formula  symmetry  case  functional  remark  result  expt.
Zr3Pt2NiGe3  P3m1  -  PET-OMat-S+D3(BJ) (machine-learned potential)  -  compression modulus 146 GPa  -
ScGe2SbTe5  P3m1  at 1 GPa  DFT-LDA  -  harmonic average of the effective mass of holes over crystal directions 0.144 m0  -
C₆HCl₂N₃O₆  C2  1.5 GPa  r²SCAN+D3(BJ)-ATM  doubtful  average electron effective mass 4.75 m0  -
Y₃PdNiCuSi₃  P6̄  biaxial ε∥ = +2.4%, (0001) plane  GGA-PBEsol  -  atomic volume 18 Å^3/atom  -
Sn₂Zn₂SeTe₃  P3m1  -  r²SCAN-L  doubtful: it includes the strain energy of another functional's geometry  E_f -0.3 eV per atom  -
Mn₄SSe₂Te  Pmm2  2 GPa  GGA-PBEsol  -  net magnetization 2.3 μB/atom  -
B1 SnC  -  -  r²SCAN  -  atomic volume 13 Å^3/atom  -
Sr2Ca3Ni2  C2/m  -  DFT-LDA  -  E_f 0.0 eV per atom  -
27H-SiC  -  biaxial ε∥ = +1%, (0001) plane  GGA-PBEsol  -  atomic volume 11 Å^3/atom  unstrained SiC (R3m): volume 10.34 Å³/atom (diffraction)
AgIn intermetallic  P6/mmm  -  WC  -  DOS near EF (about ±0.2 eV) 0.366 states/eV per atom  -
RhSbS  Pmn21  +1.5% uniaxial strain along [100]  HSE  -  calculated band gap 0.7 eV  -
Fe2Co3Ga  P-3m1  +1% biaxial strain in the (0001) plane  GGA-PBEsol  -  DOS near EF (about ±0.4 eV) 0.633 states/eV per atom; DOS spin polarization near EF -39.46 %; largest single-site spin moment (m_max) 2.770 Bohr magnetons; direction-averaged in-plane stress σip (positive for tension) 4.411 GPa  -
epsilon-NbN  -  3 GPa  r²SCAN  -  DOS near EF (about ±0.2 eV) 0.545 states/eV per atom  -
vanadium tungsten oxide (VWO₅)  C2/c  -  PBEsol+DMFT  -  maximum long-time d-shell magnetic moment in the paramagnetic phase 0.293 Bohr magnetons; max. instantaneous d moment 1.526 Bohr magnetons; quasiparticle mass renormalisation 1.190  -
La5Ag4Sn  P4/mmm  +1.12% shear strain between [110] and [001]  BLYP  -  calculated band gap 0.0 eV  -
potassium sodium vanadium selenide (KNa₂VSe₄)  I4̄2m  -  HSE  -  E_f -1.1 eV per atom  -
TiOF₂  Cmmm  keeping the NbOF₂ lattice  DFT-LDA  -  calculated direct band gap 1.695 eV  -
calcium lanthanum tin oxide (CaLa₂SnO₆)  R3̄  -  MACE-MPA-0 (machine-learned potential)  -  E_f -3.0 eV per atom  -
Cu2ZnSi2  C2/m  +2% biaxial strain in the (001) plane  r²SCAN  -  atomic volume 15 Å^3/atom  -
BaCaHgP2  P1  P1 order with 57% unlike pairs  GGA-PBEsol  -  E_f -0.9 eV per atom  -
Al₃B₂Sb₃As₂  R3m  -  PET-MAD-S 1.6 (machine-learned potential)  -  atomic volume 23 Å^3/atom  -
Cu₂Ag₃Sn intermetallic  Cmmm  -  r²SCAN+SOC  -  DOS near EF (about ±0.2 eV) 0.277 states/eV per atom  -
manganese boride (Mn₂B)  Fddd  -  GGA-PBEsol  -  DOS near EF (about ±0.4 eV) 0.973 states/eV per atom  -
Sc₃RuCoAl₃Ga  Pm  Pm atomic arrangement with 67% mixed pairs  PET-OMat-S (machine-learned potential)  -  E_f -0.6 eV per atom  -